beta-Ge$_{3}$N$_{4}$(0001) surface, 6.2 Å film by PBE0@PBE => computed E$_{g}$ 3.15 eV
α-SnO (space group P4/nmm), sheet, 3 layers by optB88-vdW => EA 3.42 eV; vs measured: SnO (P4/nmm): electron affinity = 3.8 eV (printed film about 4 nm thick, UPS)
antifluorite Rb$_{2}$Te (space group Fm-3m), S$_{\mathrm{Te}}$, 1 in 8 by r²SCAN => unit cell dimension a 8.461 angstrom, ⟨d⟩ from the doped site to its 8 NNs 3.501 angstrom, relative variation of the volume per atom -3.254 %
Mg$_{3}$SbAs (space group Cmme) by PET-OMat-S (machine-learned potential) (remark: doubtful: the cell and its end members may not have kept one structure) => ΔE$_{mix}$ vs. Pn-3m Mg$_{3}$As$_{2}$ and Pn-3m Mg$_{3}$Sb$_{2}$ -1.245 meV per atom
cubic BaSnO$_{3}$, Sb$_{\mathrm{Sn}}$, 1 in 7 by PBE (remark: doubtful: it includes the strain energy of another functional's geometry) => substitution energy E$_{sub}$ 0.68 eV
Cd$_{5}$S$_{4}$Se(11-20) surface (space group R3m), 8.3 Å film by PET-OMAD-S+D3(BJ) (machine-learned potential) => γ$_{surf}$ 0.62 J/m^2
hexagonal ZnS(11-20) surface, 11.3 Å film by HSE06@PBE => EA 3.16 eV; vs measured: ZnS (zincblende, F-43m): electron affinity = 3.9 eV
WMoAgAl5 (space group P4/mmm), Mg substituting for Ag, 1 in 4 by LDA (remark: doubtful: the average over energy may be far from the value at the Fermi level itself, and can even change the other way) => near-Fermi-level density of states (DOS, window half-width ≈ 0.4 eV) 0.254 states/eV per atom
Ge$_{2}$Si$_{3}$ (space group Imm2), Ga$_{\mathrm{Ge}}$ (site 2 of 4), 1 in 12 by PBEsol => computed ε(lowest unoccupied) − ε(highest occupied) 0.000 eV
Cd3Hg3SSe5 (space group P3m1), neutral S-on-Hg antisite (site 2 of 3), 36-atom cell, from the pure elements by PBEsol => energy of formation 1.98 eV
Ni$_{2}$GeSi(110) surface (space group Pmm2), 4.6 Å film by PBEsol => near-Fermi-level density of states (DOS, window half-width ≈ 0.2 eV) 0.405 states/eV per atom
rock-salt InN(001) surface (space group Fm-3m), 11.6 Å film by PBEsol => work function φ 4.32 eV
MgHfO3 (space group R3c) by PBE => ⟨ε$_{∞}$⟩ 4.048, n$_{avg}$ (long-wavelength limit, mean over directions) 2.012, birefringence Δn (n$_{e}$ − n$_{o}$) -0.021
MoSSe (space group P6$_{3}$mc), nanosheet, 2 layers by LDA (remark: doubtful) => valence band maximum below the vacuum level 4.47 eV
V4GaS8 (space group F-43m), (001) surface, 4.8 Å film by WC => magnetic moment per atom 0.23 μ_B/atom
KBi$_{2}$ (space group I4$_{1}$/amd), under +3.6% of biaxial strain in the (001) plane by PBEsol => near-Fermi-level density of states (DOS, window half-width ≈ 0.4 eV) 0.474 states/eV per atom
TaTiSi2 (space group Cmmm), (100) surface, 8.9 Å film by PW91 => work function φ 4.08 eV
LuNbO4 (space group P21) by PBEsol (remark: doubtful) => hole effective mass m$_{h}$* harmonically averaged over directions 1.983 mₑ
MgCdHgTe$_{3}$(010) surface (space group Imm2), 4.6 Å film by PBEsol => valence band maximum below the vacuum level 5.40 eV
BVS$_{4}$(100) surface (space group I-4), 5.0 Å film by PBEsol => γ$_{surf}$ -0.03 J/m^2
GeSi$_{7}$ (space group R3m), Li$_{\mathrm{i}}^{0}$, 32-atom cell by PBEsol => displacement d$_{max}$ of the most displaced host atom 0.091 angstrom
Ag(11-20) surface (space group R-3m), 5.7 Å film by r²SCAN => computed E$_{g}$ 0.00 eV; vs measured: bulk Ag (Fm-3m): band gap = 0 eV (a metal, no gap)
Pb$_{3}$CdS$_{4}$(11-20) surface (space group R-3m), 10.2 Å film by PBEsol => γ$_{surf}$ 0.45 J/m^2
Ga$_{2}$PAs (space group Pmn2$_{1}$) by PET-OMAD-S (machine-learned potential) => G$_{Hill}$ 40.49 GPa, modulus of elasticity (Hill average) 101.8 GPa, ν (Hill average) 0.257, hardness (Vickers, empirical estimate) 6.114 GPa, polycrystalline longitudinal sound velocity 5.093 km/s, shear sound speed (polycrystalline) 2.913 km/s
ZrSnTe (space group P4/nmm) by PBE => volume per atom 24.5 Å³ per atom
rutile TiO$_{2}$(100) surface, 9.3 Å film by WC => valence band maximum below the vacuum level 7.57 eV; vs measured: TiO2 (P42/mnm): ionisation energy = 7.36 eV (single crystal, (001) face, photoelectron spectroscopy)
GaB$_{5}$Sb$_{2}$As$_{4}$ (space group Cm) by PBE => electron band mass 0.39 mₑ
W$_{2}$MoGe$_{2}$Si$_{4}$ (space group Imm2), v$_{\mathrm{W}}^{0}$, 27-atom cell by TPSS => near-Fermi-level density of states (DOS, window half-width ≈ 0.4 eV) 0.175 states/eV per atom
PtAu (space group P4/mmm) by r²SCAN => G$_{Hill}$ 34.76 GPa, modulus of elasticity (Hill average) 98.74 GPa, mixing energy relative to Pt and Au in the Fm-3m structure 79.49 meV per atom, ν (Hill average) 0.420, polycrystalline longitudinal sound velocity 3.571 km/s, shear sound speed (polycrystalline) 1.323 km/s
Zr3SiO8 (space group Cmmm), Sb substituting for Zr (site 2 of 2), 1 in 6 by optB88-vdW => substitution energy E$_{sub}$ 7.55 eV
V$_{2}$TaNbO$_{8}$ (space group Imm2) by PBE+U => maximum spin magnetic moment on a single atom 1.819 Bohr magnetons
Al$_{2}$O$_{3}$(11-20) surface (space group R3m), 7.5 Å film by PBEsol => valence band maximum below the vacuum level 6.73 eV